First-principles data

Crystal; Symmetry; Theory; Calculated band gap [eV]; experiment
Rb2SrP2O7; C2/c; HSE; 6.59; -
NbZnAl2; I4/mmm; r²SCAN; 0.00; -
KAs2O3I; R3m; HSE; 4.09; -
Ga4P4Se3S13; P1; DD-RSH-CAM with spin-orbit coupling; 3.69; -
LaTaON2; Pmc21; HSE; 2.01; LaTaON2 (monoclinic perovskite, C2/m): band gap 1.95 eV (powder, UV-vis diffuse reflectance)
Li3TaO4; C2/m; DD-r²SCANH with spin-orbit coupling; 6.40; Li3TaO4 (alloy, Fm-3m): band gap 4.65 eV
Hg2MoO2F4; P1; HSE; 3.23; -
Ca3SiO; R-3m; HSE; 1.21; Ca3SiO (Pnma): band gap 0.87 eV (powder, diffuse reflectance)
SiHCl; Pnma; HSE; 3.29; -
Al2Te3; Imm2; HSE; 1.78; Al2Te3 (phase not stated): band gap 2.4 eV
CsCuMoS4; I-4; DD-r²SCANH with spin-orbit coupling; 2.64; -
ScI3; R-3; HSE; 2.97; -